Simulation summary

Mg2ZnCdTe4 (I-4) | HSE06 | computed band gap Eg 2.54 eV
Ba2FeLi (R3m) | GGA-PBEsol (remark: not the ground state) | computed band gap Eg 0.00 eV
TiMoCo₆ (P4/mmm), with the lattice vectors of TiMoRu₆ | BLYP (remark: doubtful) | computed band gap Eg 0.00 eV
Ba₃Mg₂CdO₆ (C2) | HSE06 | computed band gap Eg 3.99 eV
Ti₂Re (P3̄m1) | HSE06 | computed band gap Eg 0.00 eV
magnesium cyanamide (R3̄m), +1% axial strain in the [0001] direction | rMGGAC | computed band gap Eg 4.62 eV
Sc₂BiSb₅S₁₂ (P1) | HSE06 | computed band gap Eg 2.31 eV
In₃GaPSb₃ (R3m) | HSEsol | computed band gap Eg 0.00 eV
AlVPd₂ (P4/mmm) | r²SCAN | computed band gap Eg 0.00 eV
Au2InAlS2Se2 (P1) | HSE06 | computed band gap Eg 2.54 eV
GaSF (P3m1) | HISS | computed band gap Eg 5.14 eV
CaMg₂Bi₂ (P3̄m1), (0001) biaxial strain, ε = +0.75% | HSE06 | computed band gap Eg 0.96 eV
arsenic selenide (C2/m) | r2SCAN+D3(BJ) | computed band gap Eg 0.77 eV [experiment: As2Se3 (amorphous): optical gap = 1.76 eV (300 K, liquid quenched)]
AgGaSSe (R3m) | optB88-vdW | computed band gap Eg 0.00 eV [experiment: AgGaSSe (alloy, I-42d): band gap = 2.33 eV (nanostructure, UV-vis absorption edge extrapolation)]
ruthenium(VIII) oxide (I4̄2m), pressurized to 3 GPa | r2SCAN+D3(BJ) | computed band gap Eg 2.33 eV
GaPSe4 (P-42c) | r2SCAN+D3(BJ) | computed band gap Eg 1.71 eV
SiGe (Cm), pressurized to 3 GPa | TM | computed band gap Eg 0.42 eV [experiment: Si0.5Ge0.5 (alloy, amorphous): optical gap = 1.45 eV (film, hydrogenated a-Si,Ge:H, about 50 at.% Ge, glow discharge, Tauc plot)]
SrCaMgTe₃ (C2/c) | CAM-B3LYP | computed band gap Eg 4.99 eV
barium antimonate (P4/mmm), (001) biaxial strain, ε = -1% | AM05 | computed band gap Eg 0.00 eV
Re3SnS6Se2 (P3m1) | LDA | computed band gap Eg 0.00 eV
Mg3CdSe4 (P-4m2) | HSE06 | computed band gap Eg 2.90 eV
Rb2GeCl5Br (I4mm) | B3PW91 | computed band gap Eg 3.46 eV
Cd5STe4 (I-4), +1.12% shear strain between [001] and [110] | HSE06 | computed band gap Eg 1.51 eV
calcium zinc oxysulfide (P6₃mc) | SCAN0 | computed band gap Eg 5.07 eV [experiment: band gap = 3.7 eV (hexagonal)]
barium zincate (R3̄m) | HSE06 | computed band gap Eg 3.85 eV
CaSi2 (P4332) | LDA | computed band gap Eg 0.00 eV [experiment: CaSi2 (6-layer polytype, R-3m): band gap = 0 eV (metallic, no gap)]
Li5NBr2 (Immm) | B1WC | computed band gap Eg 3.29 eV
Ga₂BAs₃ (Imm2), with the lattice vectors of Ga₂BP₃ | TPSS | computed band gap Eg 0.45 eV
AgIn₂Sb (Cm) | HISS | computed band gap Eg 0.00 eV
Rb₂TiBr₄I₂ (C2/m) | CAM-B3LYP | computed band gap Eg 5.21 eV
Cs₂Rb₂AuI₃ (Cmmm) | GGA-PBEsol | computed band gap Eg 3.31 eV
In₂B₃P₂Sb₃ (Imm2) | HSE06 | computed band gap Eg 0.00 eV